{"formula": "Mo2TeS3", "case": "sheet", "xc": "DFT-PBE", "ionization energy [eV]": 5.40}
{"formula": "GaIn2P2As(010) slab", "sg": "Imm2", "case": "18.4 Å thick film", "xc": "DFT (LDA)", "ionization energy [eV]": 5.14}
{"formula": "matlockite (PbFCl)", "sg": "P4/nmm", "case": "(100) surface plane, 10.2 Å thick film", "xc": "DFT-PBEsol", "ionization energy [eV]": 6.38}
{"formula": "TiLi2F6(001) slab", "sg": "P4_2/mnm", "case": "4.5 Å thick film", "xc": "r2SCAN+D3(BJ)-ATM", "ionization energy [eV]": 8.89}
{"formula": "Al3ScN4(11-20) slab", "sg": "P3m1", "case": "4.8 Å thick film", "xc": "DFT-r2SCAN", "ionization energy [eV]": 4.88}
{"formula": "zinc-blende GaP(110) slab", "sg": "F-43m", "case": "5.8 Å thick film", "xc": "PBEsol+D3", "ionization energy [eV]": 5.38, "experiment": "ionisation energy 6.01 eV ((110) face)"}
{"formula": "cuprite (Cu2O)", "case": "(111) surface plane, 4.9 Å thick film", "xc": "PBE+D3", "ionization energy [eV]": 5.17, "experiment": "ionisation energy 5.54 eV (cuprite, simple cubic, (111) face, 300 K, photoemission with 6 eV laser light)"}
{"formula": "ScInO3", "sg": "R3c", "case": "(11-20) surface, 10.8 Å film", "xc": "DFT-PBEsol", "ionization energy [eV]": 6.63}
{"formula": "Mo4Se5S3", "sg": "Cm", "case": "sheet, 2 layers", "xc": "r2SCAN+D3(BJ)", "remark": "doubtful", "ionization energy [eV]": 5.25}
{"formula": "zinc-blende CdSe(110) slab", "case": "6.5 Å thick film", "xc": "HSE06@PBE", "ionization energy [eV]": 6.19, "experiment": "CdSe (wurtzite, P63mc): ionisation energy 6.62 eV ((110) face, photothreshold)"}
{"formula": "tetragonal SiS2(110) slab", "sg": "I-42d", "case": "5.7 Å thick film", "xc": "DFT (LDA)", "ionization energy [eV]": 6.77}
{"formula": "TiO2", "sg": "Pnma", "case": "(001) surface, 18.1 Å film", "xc": "DFT-PBE", "ionization energy [eV]": 6.59, "experiment": "TiO2 (P42/mnm): ionisation energy 7.57 eV (single crystal, (001) face, UPS work function plus XPS valence-band edge)"}
{"formula": "PtS2", "sg": "P-3m1", "case": "sheet, layer number N = 1", "xc": "HSEsol", "ionization energy [eV]": 7.07}
{"formula": "Al4GaP5(100) slab", "sg": "I-4", "case": "4.3 Å thick film", "xc": "MS2", "ionization energy [eV]": 5.95}
{"formula": "HgCdSe2(11-20) slab", "sg": "P3m1", "case": "6.5 Å thick film", "xc": "DFT-PBEsol", "ionization energy [eV]": 5.69}
{"formula": "BN", "sg": "Fmm2", "case": "sheet, 3-layer stack", "xc": "DFT (LDA)", "ionization energy [eV]": 6.00}
{"formula": "Rh2O3(II)-type Al2O3(100) slab", "case": "3.5 Å thick film", "xc": "DFT-PBE", "ionization energy [eV]": 6.10}
{"formula": "CdI2-type PtSe2", "case": "sheet, layer number N = 1", "xc": "DFT (LDA)", "ionization energy [eV]": 5.89}
{"formula": "wurtzite SiGe", "sg": "P63mc", "case": "(11-20) surface, 3.9 Å film, hydrogen-capped", "xc": "DFT-PBE", "ionization energy [eV]": 5.53}
{"formula": "AlGaInSb3(010) slab", "sg": "Cm", "case": "13.3 Å thick film", "xc": "DFT-PBEsol", "ionization energy [eV]": 4.62}
{"formula": "GaAlNP", "sg": "P3m1", "case": "(11-20) surface, 5.2 Å film", "xc": "DFT (LDA)", "ionization energy [eV]": 5.54}
{"formula": "MoWO6", "sg": "Amm2", "case": "sheet, layer number N = 1", "xc": "DFT (LDA)", "remark": "doubtful", "ionization energy [eV]": 8.37}
{"formula": "Pt3S3TeSe2", "case": "sheet", "xc": "LDA+SOC", "remark": "doubtful", "ionization energy [eV]": 5.35}
{"formula": "Ge2CO2", "sg": "I-4m2", "case": "sheet, 4-layer stack", "xc": "DFT (LDA)", "ionization energy [eV]": 7.87}